Simulation summary

PET-MAD-S 1.6 (machine-learned potential) gives Al5AsSb4 (R3m, No. 160) (0.5 GPa) a cell volume per atom of 28 Å3/atom.
MACE-MPA-0 (machine-learned potential) predicts that BaRuGa3 (I4mm, No. 107) has a cell volume per atom of 24 Å3/atom.
r2SCAN+D4 predicts that GaAlAs2 (Pmm2, No. 25) has a cell volume per atom of 23 Å3/atom.
MACE-MPA-0 (machine-learned potential) predicts that Pb3C2Ge (Imm2, No. 44) has a cell volume per atom of 22 Å3/atom.
DFT (PBEsol) predicts that ZnHg4Se4Te (I-4m2, No. 119) has a cell volume per atom of 28 Å3/atom.
r2SCAN meta-GGA predicts that SrNi2As2 (I4/mmm, No. 139) (-1.5% biaxial strain parallel to (100)) has a cell volume per atom of 18 Å3/atom.
r2SCAN meta-GGA predicts that MgScY (I4mm, No. 107) has a cell volume per atom of 27 Å3/atom.
r2SCAN+D3(BJ) gives As2SSe2 (R-3m) (-2.25% biaxial strain in the (0001) plane) a cell volume per atom of 21 Å3/atom.
HSE06 hybrid DFT gives alpha-Sn (-2.4% biaxial strain parallel to (001)) a cell volume per atom of 34 Å3/atom. In experiments on unstrained Sn (Fd-3m), the volume is 34.19 Å³/atom (diffraction).
DFT (PBEsol) gives NaMg2InSe4 (I-42m, No. 121) a cell volume per atom of 28 Å3/atom.
HISS predicts that SnGe2SiTe8 (P-4, No. 81) (remark: doubtful: it relaxed to a cell whose proportions differ from the given one's by over 8%) has a cell volume per atom of 36 Å3/atom.
PET-OMAD-S (machine-learned potential) predicts that Na3SbS4 (P-43m) has a cell volume per atom of 29 Å3/atom. Experimentally, Na3SbS4 (P-421c) has a volume of 23.39 Å³/atom (diffraction).